Within DFT-r2SCAN, MgBa3Te2O9 (P-3m1) is found to have a C_abs/V of a small sphere in water (400–700 nm) of 5.3 μm²/μm³ and a C_abs/V of a small sphere in water (700–1350 nm) of 17 μm²/μm³.
AlFeCoO4 (P4_1) was studied in r²SCAN+U, where its net spin moment equals 0.29 μB per atom. Experimentally, AlFeCoO4 (spinel, Fd-3m) has a saturation moment per atom of 0.133 μB (0 K).
Within DFT-r2SCAN, Al3AuPdNiZr3 (P-6) is found to have a plasma energy ħω_p of 2.57 eV, an RMS Fermi velocity of 2.91 ×10⁵ m/s, a λ × ρ_0 of 23.2 ×10⁻¹⁶ Ω m², an ω_p,min of 1.69 eV, a maximum plasma frequency of 3.76 eV and a ρλ along the most favorable axis of 11.3 ×10⁻¹⁶ Ω m².
Within DFT-r2SCAN, perovskite RhLaO3 is found to have a heat of formation of -2.39 eV/atom.
Within r²SCAN+rVV10, K6Na3GaP4 (P63/mmc) is found to have a potassium electric field gradient (V_zz) of 1.88 ×10²¹ V/m², an asymmetry parameter of the electric field gradient at K of 0.02, a magnitude of the K quadrupole coupling constant of 2.73 MHz, a maximum potassium nuclear quadrupole resonance (NQR) frequency of 1.37 MHz, a sodium electric field gradient (V_zz) of -0.76 ×10²¹ V/m² and an asymmetry parameter of the electric field gradient at Na of 0.36.
AlIrNiMn (F-43m) was studied in DFT-r2SCAN, where its nearest-neighbour bond length d(Mn–Ir) equals 2.57 Å, its nearest-neighbour bond length d(Mn–Ni) equals 2.57 Å and its nearest-neighbour bond length d(Ni–Al) equals 2.57 Å.
Within DFT-r2SCAN, ZnAs (P-1) is found to have a zinc electric field gradient (V_zz) of 9.92 ×10²¹ V/m², an asymmetry parameter of the electric field gradient at Zn of 0.14, a magnitude of the Zn quadrupole coupling constant of 29.3 MHz, a maximum zinc nuclear quadrupole resonance (NQR) frequency of 8.75 MHz, an arsenic electric field gradient (V_zz) of 22.8 ×10²¹ V/m² and an asymmetry parameter of the electric field gradient at As of 0.17.
Within DFT-r2SCAN, Au2Cu5Mn (I4/mmm) is found to have a largest sphere-integrated spin magnetic moment of 3.91 μB.
Within DFT-r2SCAN, MgSr8 (I4/mmm) is found to have a density of states at the Fermi level of 1.10 per eV per atom.
Within DFT-r2SCAN, Al12FeCr (Amm2) is found to have a plasma energy ħω_p of 3.09 eV, an RMS Fermi velocity of 4.50 ×10⁵ m/s, a λ × ρ_0 of 25.0 ×10⁻¹⁶ Ω m², an ω_p,min of 2.78 eV, a maximum plasma frequency of 3.54 eV and a ρλ along the most favorable axis of 19.7 ×10⁻¹⁶ Ω m².
Al4Ga3AuSr2 (P-4m2) was studied in DFT-r2SCAN, where its Au 5d orbital occupancy per atom equals 9.6, its centre of gravity of the occupied Au 5d states with respect to the Fermi energy equals -5.33 eV, its Ga 4s orbital occupancy per atom equals 1.1, its centre of gravity of the occupied Ga 4s states with respect to the Fermi energy equals -6.79 eV, its Ga 4p orbital occupancy per atom equals 2.6 and its centre of gravity of the occupied Ga 4p states with respect to the Fermi energy equals -2.96 eV.
Within r²SCAN shifted to the HSE06 gap, Ta2CaLiO6F (Imma) is found to have a static refractive index n(0) of 1.95, a high-frequency relative permittivity of 3.82, an index of refraction at 589 nm of 2.00, an optical birefringence (λ → ∞) of 0.044, a birefringence Δn at 589 nm of 0.050 and an Abbe number (ν_d) of 32.
Within DFT-HSE06, Ta2O5 (P2/m) is found to have a calculated lowest direct bandgap of 4.13 eV, a calculated band gap with SOC of 3.89 eV and a calculated minimum direct band gap with spin-orbit coupling of 4.08 eV. As measured, Ta2O5 (Amm2) has a band gap of 4.0 eV (powder, diffuse reflectance). As measured, Ta2O5 (phase not stated) has a band gap of 4.0 eV (approximate).
Within r²SCAN+rVV10, AuPtBaSb2 (P2_1/m) is found to have a barium electric field gradient (V_zz) of 3.18 ×10²¹ V/m², an asymmetry parameter of the electric field gradient at Ba of 0.81, a magnitude of the Ba quadrupole coupling constant of 18.1 MHz and a maximum barium nuclear quadrupole resonance (NQR) frequency of 10.0 MHz.
UGa2BaI8 (P2/m) was studied in r²SCAN+U, where its U spin moment magnitude (with SOC) equals 2.00 μB.
Within DFT-r2SCAN, AgCuNi2N (P4/mmm) is found to have a CIELAB lightness L* of 74, an a* coordinate in CIELAB color space of -6, a color parameter b* of 7 and a C*_ab of 9.